At the DFT (PBE) level, CuNiZr (P$\bar{6}$2m) (-1.5% strain applied along the [1$\bar{1}$00] axis) shows an average strain perpendicular to the loading direction of 0.624 %.

According to DFT (PBE), CuPt-ordered InGaAs2 (R3m) (remark: doubtful) has a Debye temperature from elastic constants of 265.6 K.

At the DFT (PBE) level, ordered In$_{0.5}$Ga$_{0.5}$P (Pmn2$_1$) (remark: doubtful) shows a static dielectric constant ε$_0$ of 14.0.

According to PBE+D3(BJ), CdO$_7$Si$_2$Sn (C2) has a ΔE$_f$ of -2.22 eV/atom.

According to DFT (PBE), Pd2Ni3 (Immm) (spins ferromagnetic) has an average volume per atom of 12.8 Å^3/atom.

According to DFT-LDA, ordered GaP$_{0.2}$Sb$_{0.8}$ (P4/mmm) (pressure: 6 GPa) (remark: doubtful) has a density of states within about 0.2 eV of the Fermi energy of 0.414 states/eV per atom.

At the DFT (PBE) level, bismuth antimonate (I4$_1$/a) shows a ΔE$_f$ of -1.29 eV/atom.

At the DFT (PBEsol) level, Cu$_2$Ir (P$\bar{3}$m1) ((0001) in-plane biaxial strain of -4.5%) shows a density of states within about 0.2 eV of the Fermi energy of 0.546 states/eV per atom and a strain energy per atom of 99.19 meV per atom.

At the DFT (PBE) level, ordered Sn$_{0.5}$Ge$_{0.5}$ (C2/m) shows an average volume per atom of 23.8 Å^3/atom.

Experimentally, unstrained ZrSiS (tetragonal layered, P4/nmm) has a band gap of 0 eV (metallic, no gap). According to HSE06 hybrid DFT, zirconium silicon sulfide (P4/nmm) ((110) in-plane biaxial strain of +1.6%) has a calculated band-gap energy of 0.00 eV.

Measurements on ScAlO3 (Pnma) find a volume of 9.30 Å³/atom (293 K, diffraction). At the PET-OMat-S (machine-learned potential) level, scandium aluminate (C2/m) shows an average volume per atom of 10.7 Å^3/atom.

At the DFT-LDA level, Al$_3$Cd (P$\bar{6}$m2) shows an elastic stiffness c44 of 28.23 GPa, a ν$_{VRH}$ of 0.360, a longitudinal sound speed in the polycrystalline material of 4.875 km s⁻¹, a polycrystalline transverse sound velocity of 2.282 km s⁻¹ and a Debye temperature from elastic constants of 296.9 K.

According to DFT (PBEsol), B1 germanium carbide has an average volume per atom of 10.2 Å^3/atom.

According to DFT (PBE), O$_5$SbTa (I4mm) (pressure: 3 GPa) has an average volume per atom of 18.3 Å^3/atom.

At the HSE06@PBE level, a sheet of antimony(III) telluride shows a calculated band-gap energy of 1.15 eV.

At the DFT (PBEsol) level, Sr3ZrHf2O9 (P4/mmm) (-0.75% biaxial strain in the (110) plane) shows a strain energy per atom of 1.738 meV per atom and an average of the two in-plane principal stresses (tension taken as positive) of -2.524 GPa.

According to DFT (PBEsol), NiRu$_2$ (P$\bar{3}$m1) has a product of resistivity and electron mean free path along the c direction of 5.779 10⁻¹⁶ Ω m², a Hill shear modulus of 144.6 GPa, a polycrystalline Young's modulus (Hill) of 372.0 GPa, an elastic stiffness c11 of 529.1 GPa, an elastic stiffness c12 of 223.1 GPa and an elastic stiffness c13 of 140.2 GPa.

In experiments on Ti2O3 (R-3c), the density is 4.574 g/cm³ (corundum, 298 K, X-ray diffraction) and a = 5.149, c = 13.642 Å (corundum, 298 K). At the DFT (PBEsol) level, alpha-titanium(III) oxide shows a calculated density of 4.679 g/cm^3, a mean nearest-neighbour distance of 2.000 Å, a lattice constant a of 5.044 Å, a c of 13.89 Å and an average nearest-neighbor distance at the 6-coordinate Ti site of 2.029 Å.

At the PET-OMAD-S (machine-learned potential) level, marcasite-type RuAs2 (Pnnm) shows a Hill shear modulus of 99.86 GPa, a polycrystalline Young's modulus (Hill) of 244.9 GPa, a ν$_{VRH}$ of 0.226, a longitudinal sound speed in the polycrystalline material of 5.811 km s⁻¹, a polycrystalline transverse sound velocity of 3.456 km s⁻¹ and a Debye temperature from elastic constants of 446.5 K.

At the DFT (PBE) level, Ba$_2$S$_6$TiV (P$\bar{3}$m1) ((0001) in-plane biaxial strain of +1.5%) (remark: doubtful) shows a density of states within about 0.2 eV of the Fermi energy of 0.332 states/eV per atom.

As measured, AlPO4 (P3121) has a volume of 12.89 Å³/atom (diffraction). According to r2SCAN meta-GGA, cristobalite-type aluminium phosphate (I$\bar{4}$) has an average volume per atom of 15.4 Å^3/atom.

According to DFT (PBE), Al$_2$NbNi (I$\bar{4}$m2) (+2% strain applied along the [100] axis) has a density of states within about 0.2 eV of the Fermi energy of 0.861 states/eV per atom, a mean Fermi velocity ⟨v$_F$⟩ of 2.884 10⁵ m/s, a strain energy per atom of 0.942 meV per atom and a σ (uniaxial, tension positive) of 1.198 GPa.

When SiO2 (P42/mnm) is measured, the highest zone-centre phonon is 966.2 cm⁻¹ (Raman). According to DFT (PBE), fluorite silica (remark: without LO-TO splitting) has a top zone-centre optical mode of 602 1/cm.

At the DFT (PBEsol) level, NbRu$_2$Ti (P4/mmm) shows a calculated density of 9.614 g/cm^3, a mean nearest-neighbour distance of 2.679 Å, a lattice constant a of 4.377 Å, a c of 3.092 Å and an average nearest-neighbor distance at the 14-coordinate Ti site of 2.857 Å.